r2SCAN meta-GGA run on BeSrGe (space group P-6m2) finished: bulk modulus B = 57 GPa
r²SCAN+U run on Co2F5 (space group Cm) finished: volume = 12.4 Å3/atom
DFT (PBE) run on elemental lithium (Li) (space group P6/mmm) finished: volume = 20.3 Å3/atom; vs measured: Li (Im-3m): volume = 21.61 Å³/atom (293 K, diffraction)
r2SCAN meta-GGA run on YCo4Ga (space group Cmmm) finished: highest magnetic moment on any atom = 1.87 μB, saturation magnetisation μ_0M_s = 0.00 T, absolute spin polarisation at the Fermi level = 0.0 %, FM stabilisation energy against the most favourable competing order = -23 meV per magnetic atom; vs measured: YCo4Ga (alloy, P6/mmm): saturation moment per atom = 0.7167 μB (4 K, magnetisation to 9 T); YCo4Ga (alloy, P6/mmm): ordered moment = 1.6 μB (for Co, 2 K, powder neutron diffraction)
r²SCAN+rVV10 run on lead orthostannate (Pb2SnO4) (space group Pbam) finished: computed energy gap = 2.69 eV
r2SCAN meta-GGA run on Mg2Na2Si2O7 (space group C2) finished: ΔHf = -2.80 eV/atom
HSEsol run on strontium hydride iodide (SrHI) (space group P4/nmm) finished: magnetic moment per atom = 0.00 μB per atom
r2SCAN meta-GGA run on NiSc2Si6 (space group I4/mmm) finished: density ρ = 3.74 g/cc, energy relative to the most stable decomposition products = 308 meV atom⁻¹, crystal binding energy relative to isolated atoms = 4.76 eV/atom, DOS at the Fermi level = 0.44 per eV per atom
r²SCAN+rVV10 run on palladous nitrate (Pd(NO3)2) (space group P21/c) finished: density ρ = 3.63 g/cc, energy relative to the most stable decomposition products = -32 meV atom⁻¹, crystal binding energy relative to isolated atoms = 3.81 eV/atom
HSE06 hybrid DFT run on ThK2I6 (space group P-31m) finished: computed minimum direct band gap = 4.34 eV
r2SCAN meta-GGA run on TiLa2H2O4 (space group I4/mmm) finished: density ρ = 5.81 g/cc, crystal binding energy relative to isolated atoms = 5.87 eV/atom
HSE06 hybrid DFT run on rubidium hexafluorohafnate(IV) (Rb2HfF6) (space group Fm-3m) finished: computed minimum direct band gap = 9.35 eV
r²SCANh run on AlRaSiH (space group P63mc) finished: volume = 22.5 Å3/atom
r2SCAN meta-GGA run on Ba2CaF6 (space group P-62m) finished: computed energy gap = 6.80 eV
r²SCAN+U run on MoFe2K2O5 (space group C2) finished: highest magnetic moment on any atom = 4.01 μB, saturation magnetisation μ_0M_s = 0.47 T, FM stabilisation energy against the most favourable competing order = -17 meV per magnetic atom
r²SCAN+rVV10 run on GaPb2Cl7 (space group P31m) finished: volume = 29.9 Å3/atom
r²SCAN+rVV10 run on LuSiH4Cl3 (space group R-3) finished: computed energy gap = 5.37 eV
r²SCAN+U run on orthorhombic FeLuO3 (space group Pnma), gap: HSE06, wavelength: 589, thickness: 500 finished: computed Kane energy at the minimum direct band gap = 0.46 eV
r²SCAN+rVV10 run on SnNa2Se3 (space group C2/m) finished: density ρ = 4.62 g/cc, energy relative to the most stable decomposition products = -24 meV atom⁻¹, crystal binding energy relative to isolated atoms = 3.26 eV/atom; vs measured: SnNa2Se3 (monoclinic): density = 3.92 g/cm³ (experimental density)
r2SCAN meta-GGA run on TlPd2 (space group Pnma) finished: bulk modulus B = 129 GPa
r2SCAN meta-GGA run on tetragonal GaFeMn2 (space group I-4m2) finished: volume = 12.9 Å3/atom
r2SCAN meta-GGA run on B2 InY (210) (space group Pm-3m) finished: surface energy σ = 1.08 J m-2
r²SCAN+U run on Mo2GdBaO6 (space group P-1) finished: highest magnetic moment on any atom = 6.87 μB, saturation magnetisation μ_0M_s = 0.53 T, FM stabilisation energy against the most favourable competing order = -46 meV per magnetic atom
DFT (PBE) run on RuSm (space group Pm-3m) finished: ΔHf = -0.12 eV/atom
r²SCAN+U fit to orders, Monte Carlo run on LiFeO2 (space group Pnnm), transition: Néel finished: Néel temperature TN from a fit to the energies of magnetic orderings = 604 K; vs measured: LiFeO2 (β (Q_II), tetragonal): Néel temperature = 42 K
r²SCAN+U run on Mn4Y2O7 (space group C2/m) finished: magnetic moment per atom = 0.00 μB per atom
r²SCAN+U run on FeCrO4H2 (space group Pm) finished: ΔHf = -1.70 eV/atom
r2SCAN meta-GGA run on RuCoSr2O6 (space group C2/m) finished: highest magnetic moment on any atom = 2.83 μB, saturation magnetisation μ_0M_s = 0.00 T, FM stabilisation energy against the most favourable competing order = -72 meV per magnetic atom
r2SCAN meta-GGA run on IrNiCa (space group P4122) finished: density ρ = 9.85 g/cc, crystal binding energy relative to isolated atoms = 5.04 eV/atom, DOS at the Fermi level = 0.47 per eV per atom
r²SCAN+rVV10 run on SnZnTl2Te4 (space group I-42m) finished: density ρ = 7.26 g/cc, energy relative to the most stable decomposition products = -3 meV atom⁻¹, crystal binding energy relative to isolated atoms = 2.86 eV/atom
DFT (PBE) run on Rh2CaSi2 (space group I4/mmm) finished: volume = 16.9 Å3/atom
r2SCAN meta-GGA run on Gd2Rb3O5 (space group P2/m) finished: density ρ = 5.88 g/cc, energy relative to the most stable decomposition products = 27 meV atom⁻¹, crystal binding energy relative to isolated atoms = 4.94 eV/atom